Simulation summary

Pd5Si2F2 [P21] by r²SCAN -> magnetization M 0.0 μ_B/atom
La3Co4Ni11 [Cmmm] by PBEsol+DMFT at 600 K with a fixed double counting, paramagnetic -> DMFT bandgap Eg in the PM phase 0.0 eV, DMFT mass enhancement 2.01, electronic specific heat coefficient γ per formula unit from dynamical mean-field theory 151.1 mJ/(mol K²), maximum DMFT instantaneous local moment √⟨m_z²⟩ 1.62 μ_B, largest long-lived local moment of the paramagnet along a single axis from dynamical mean-field theory 0.89 μ_B
BiNb2O7 [Cc] by r²SCAN+rVV10 -> theoretical energy gap 1.8 eV
BeCN2 [I-4m2] by r²SCAN -> theoretical energy gap 4.1 eV
Ba3Ta4TcO15 [P4/mbm] by r²SCAN -> magnetization M 0.0 μ_B/atom
SnSbTe [P-3m1] by r²SCAN+rVV10 -> G 31 GPa, Young's modulus E 76 GPa
Sn2WO4 [Pbcn] by r²SCAN+rVV10 -> magnetization M 0.0 μ_B/atom
Lu2ZnO4 [Cmc21] by r²SCAN -> calculated density 9.57 g cm⁻³, formation energy ΔEcp relative to the most competing phases 134 meV/atom, cohesive energy (E_coh) 6.16 eV/atom
CuMoS2 [P-1] by r²SCAN+rVV10 -> calculated density 5.92 g cm⁻³, formation energy ΔEcp relative to the most competing phases 96 meV/atom, cohesive energy (E_coh) 4.72 eV/atom
LaYMgO4 [Pnma] by r²SCAN -> heat of formation -3.5 eV/atom
rock-salt BaTe by r²SCAN -> V/N 44 Å^3/atom; vs lab value: volume = 42.62 Å³/atom (diffraction)
TbTiTaN4 [Pbca] by r²SCAN -> heat of formation -1.6 eV/atom
CrHfO5 [P41212] by r²SCAN+rVV10 -> calculated density 4.96 g cm⁻³, formation energy ΔEcp relative to the most competing phases 29 meV/atom, cohesive energy (E_coh) 6.12 eV/atom
BaTi2PdAs4 [Pbcm] by r²SCAN -> heat of formation -0.9 eV/atom
ScGaO2 [P-1] by r²SCAN -> magnetization M 0.0 μ_B/atom
TaAu2 [I4/mmm] by r²SCAN -> calculated density 18.15 g cm⁻³, formation energy ΔEcp relative to the most competing phases 7 meV/atom, cohesive energy (E_coh) 5.03 eV/atom, density of states at the Fermi level 0.43 per eV per atom
Sr2RhO5 [Pna21] by HSE06 -> theoretical energy gap 1.6 eV
BiGa3O6 [Pna21] by r²SCAN+rVV10 -> heat of formation -1.9 eV/atom
KAl2Sb2O6F [R32] by r²SCAN -> V/N 18 Å^3/atom
FeAl2Rh3O9 [P63/mmc] by r²SCAN+U (remark: the magnetic order is undecided) -> maximum magnetic moment on an individual atom 3.65 μ_B, saturation magnetization 0.00 T
Sr3BiO5 [P4/mmm] by r²SCAN -> V/N 17 Å^3/atom
Cu3ZrO4 [P-1] by r²SCAN -> maximum magnetic moment on an individual atom 0.60 μ_B, saturation magnetization 0.00 T, absolute value of the spin polarization at EF 0.00 %, lowest energy among non-FM spin configurations, referenced to FM -32 meV per magnetic atom
YAgO2 [P63/mmc] by r²SCAN -> V/N 16 Å^3/atom
NiFe2Se3 [R-3c] by r²SCAN+rVV10 -> V/N 17 Å^3/atom
Nb2Se3 [P21/m] by r²SCAN -> magnetization M 0.0 μ_B/atom
FeIr2Zn [Fm-3m] by r²SCAN -> V/N 13 Å^3/atom
scheelite YNbO4 by r²SCAN -> calculated density 5.50 g cm⁻³, formation energy ΔEcp relative to the most competing phases -110 meV/atom, cohesive energy (E_coh) 7.11 eV/atom; vs lab value: density = 5.7 g/cm³ (fergusonite, tetragonal, natural mineral)
Sc16IrGa6Al9 [Fm-3m] by r²SCAN -> V/N 19 Å^3/atom
TiTa3O6 [R-3] by r²SCAN+U+rVV10 -> theoretical energy gap 0.8 eV
Sm6Co2Ga [Immm] by r²SCAN -> G 22 GPa, Young's modulus E 59 GPa
TaWO5 [C2/c] by r²SCAN+U -> bulk modulus 226 GPa
Mn4Ni3PdCu8 [P4/mmm] by r²SCAN -> magnetization M 0.0 μ_B/atom